Calculated properties

ordered ZnSe₀.₂Te₀.₈ (Imm2) by r2SCAN0 -> calculated smallest valence-to-conduction band gap at the same k-point 2.995 eV
Ta4NbW (C2/m), -1.6% biaxial strain in the (010) plane by GGA-PBEsol -> average DOS within approximately ±0.2 eV of the Fermi level 1.103 states/eV per atom, elastic strain energy 8.394 meV/atom, half-trace of the in-plane stress tensor (compression negative) -4.960 GPa
VMnFeSn (F-43m), on the lattice of TaMnFeSn by optPBE-vdW (remark: doubtful) -> magnetization M 0.67 μ_B/atom
Ni₃Rh₂ (I4/mmm) by GGA-PBEsol -> volume per atom 11.7 Å3/atom
Br₆Mo (R3̄), at a pressure of 8 GPa by r2SCAN+rVV10 -> unit-cell parameter a 5.887 Å, c 16.21 Å, ρ_calc 5.891 g/cm³, mean distance to the closest neighbouring atom 2.427 Å
ordered Mg₀.₅Zn₀.₅O (R3m), ε_[112̄0] = -3%, uniaxial by PET-OMat-S+D3(BJ) (machine-learned potential) -> volume per atom 11.9 Å3/atom
ordered SrIrZn₀.₅Cd₁.₅ (Pm) by MACE-MPA-0 (machine-learned potential) -> compression modulus 50 GPa
Se₆TaTiZr (P3m1) by rVV10 (remark: without LO-TO splitting) -> highest optical phonon frequency at Γ 278 cm⁻¹
As₂Ba₂Ca₂O (I4/mmm) by r²SCAN -> volume per atom 27.0 Å3/atom
8H-CSi by r²SCAN (remark: without LO-TO splitting) -> highest optical phonon frequency at Γ 965 cm⁻¹; vs experiment: CSi (3-layer polytype, F-43m): highest zone-centre phonon = 795 cm⁻¹ (Raman)
Ni6SnPb (Cmmm) by PET-OMat-S (machine-learned potential) -> heat of formation 0.01 eV per atom
Sc4As3Se (Cmmm) by GGA-PBEsol -> heat of formation -1.53 eV per atom